Formula  Space group  Case  Functional  Remark  Result  expt.
tungsten molybdenum selenide W$_2$MoSe$_6$  P$\bar{6}$m2  under biaxial strain of -1.5% in the (0001) plane  GFN1-xTB (tight binding)  doubtful: it relaxed to a cell whose proportions differ from the given one's by over 8%  cell volume per atom 19.2 Å³/atom  -
Pt5Ni4Ag  P4/mmm  -  GGA-PBEsol  -  cell volume per atom 13.4 Å³/atom  -
α-PbO2-type SnO2  Pbcn  -2.4% uniaxial strain along [001]  SevenNet-l3i5 (machine-learned potential)  -  cell volume per atom 12.3 Å³/atom  unstrained SnO2 (P42/mnm): volume 11.91 Å³/atom (diffraction)
cesium molybdenum sulfide Cs$_4$MoS$_4$  P$\bar{4}$3m  -  HSEsol  -  total magnetic moment per atom 0.22 μB/atom  -
scandium gallium aluminum phosphide ScGaAl$_2$P$_4$  C2/m  -  HSE  -  calculated E$_g$ 0.00 eV  -
AgCNS  C2/c  uniaxial [100] strain of -3%  GGA-PBEsol  doubtful: it relaxed to a cell whose proportions differ from the given one's by over 8%  cell volume per atom 17.2 Å³/atom  unstrained AgCNS (C2/c): volume 17.71 Å³/atom (diffraction)
Pd$_6$BBi$_2$  Fm$\bar{3}$m  -  GGA-PBEsol  -  Poisson's ratio (Hill) 0.435; longitudinal sound speed in the polycrystalline material 3.758 km/s; transverse sound velocity v$_t$ of the polycrystalline aggregate 1.272 km/s; Debye temperature from elastic constants 170.4 K  -
molybdenum telluride MoTe$_2$  -  2D sheet  PBEsol+DMFT  -  largest screened d-shell local moment in the paramagnetic phase 0.055 μB; maximum equal-time d-shell moment 1.755 μB; mass enhancement m*/m 1.075  -
NbMoRuIr$_5$ intermetallic  Pmm2  -  PET-OMAD-S (machine-learned potential)  -  isotropic shear modulus μ (Hill approximation) 199.7 GPa; modulus of elasticity (Hill average) 493.4 GPa; Poisson's ratio (Hill) 0.235; longitudinal sound speed in the polycrystalline material 5.645 km/s; transverse sound velocity v$_t$ of the polycrystalline aggregate 3.322 km/s; Debye temperature from elastic constants 451.1 K  -
CsCd$_4$N$_2$As  P4/mmm  -  HSE  -  calculated E$_g$ 0.00 eV  -
Pd4Au5  C2/m  -  DFT-LDA  -  reflectance R at λ = 589 nm 63.94 %; refractive index at 193 nm 1.537; k (193 nm) 1.480  -
PtCoNi$_{14}$ intermetallic  Amm2  -  MACE-MPA-0 (machine-learned potential)  -  B$_0$ 214 GPa  -
SrPb$_3$Po$_4$  Pm$\bar{3}$m  -  LAK  -  cell volume per atom 40.8 Å³/atom  -
CdZnSe2  P3m1  -3.6% biaxial strain in the (0001) plane  GGA-PBEsol  -  strain along the (0001) plane normal 2.708 %  -
Ca$_2$Li$_2$STeF$_2$  P4mm  -  DFT-LDA  -  cell volume per atom 16.5 Å³/atom  -
lead antimonide PbSb  R3m  -  HSE12  -  calculated E$_g$ 0.00 eV  PbSb (phase not stated): band gap 0 eV (a metal, no gap)
Zr$_6$RuGa$_2$ intermetallic  P$\bar{6}$2m  -  SevenNet-l3i5 (machine-learned potential)  -  cell volume per atom 20.7 Å³/atom  -
WPt4  I4/m  -  r²SCAN  -  cell volume per atom 15.3 Å³/atom  -
Xe  Fmmm  -  DD-r²SCANH  -  calculated E$_g$ 10.16 eV  Xe (solid): band gap 9.28 eV (ionization to conduction band bottom)
Ga$_2$Si$_4$O$_{11}$  P$\bar{1}$  -  vdW-DF2  doubtful: it includes the strain energy of another functional's geometry  enthalpy of formation -2.47 eV atom⁻¹  -
Sc5Ge3  P63/mcm  +2.4% uniaxial strain along [1-100]  HSE  -  cell volume per atom 20.4 Å³/atom  -
calcium aluminum sulfide CaAl$_2$S$_4$  I422  uniaxial [100] strain of -0.8%  TASK  -  effective mass of electrons 0.54 m_0  -
Ca$_2$NiCd$_3$Ga$_4$ intermetallic  P$\bar{4}$m2  -  r²SCAN  -  enthalpy of formation -0.25 eV atom⁻¹  -
Cd$_2$InSbO$_6$  R3  uniaxial [0001] strain of +2.25%  HSE  -  unit-cell parameter a 5.515 Å; cell length c 14.48 Å; ρ 7.282 g/cc; mean distance to the closest neighbouring atom 2.056 Å; shortest Sb–neighbor distance in the first coordination shell 1.985 Å; longest center-to-vertex distance in the Sb coordination polyhedron 2.015 Å  unstrained Cd2InSbO6 (rhombohedral Mg3TeO6 type, R-3): density 7.01 g/cm³ (X-ray density)
palladium sulfide PdS$_2$  Pnnm  under biaxial strain of +3.6% in the (100) plane  TM  -  density of electronic states g(E) within roughly 0.2 eV on either side of the Fermi level 0.592 states/eV per atom; energy relative to the unstrained structure 15.01 meV per atom; mean biaxial stress (tension positive) 3.742 GPa  -
Sn$_2$Ge$_5$Te$_7$  R$\bar{3}$m  uniaxial [0001] strain of -1%  PET-OMAD-S (machine-learned potential)  -  energy relative to the unstrained structure 0.349 meV per atom; uniaxial stress (tension positive) -0.433 GPa  -
Ni2GeS4  Fd-3m  -  HSE  -  cell volume per atom 16.5 Å³/atom  -
lead tin magnesium selenide Pb$_2$SnMg$_2$Se$_5$  I4mm  -  r²SCAN  -  unit-cell parameter a 4.209 Å; cell length c 29.52 Å; ρ 6.200 g/cc; mean distance to the closest neighbouring atom 2.758 Å  -
zinc vanadium selenide ZnV$_2$Se$_4$  C2/m  +1.5% (001) biaxial strain, out-of-plane dimension fixed  PET-OMAD-S (machine-learned potential)  -  energy relative to the unstrained structure 4.159 meV per atom; mean biaxial stress (tension positive) 2.416 GPa  -
Ti$_4$IrNi$_3$ intermetallic  R$\bar{3}$m  -  PET-OMat-S (machine-learned potential)  -  enthalpy of formation -0.51 eV atom⁻¹  -
Hf3NiRh2  P4/mmm  -  HSEsol  -  calculated E$_g$ 0.00 eV  -
BiSeBr  P21/m  on the lattice of BiSeCl  HSE06+D3  -  calculated E$_g$ 1.78 eV  unstrained BiSeBr (Pnma): optical gap 1.54 eV (light polarised E perpendicular to c)